| Crystal | Space group | Theory | V/N [Å3/atom] | experimental value |
|---|---|---|---|---|
| calcium subnitride | P-3m1 | GGA-PBEsol | 23 | Ca2N (R-3m): volume = 24.02 Å³/atom (298 K, diffraction) |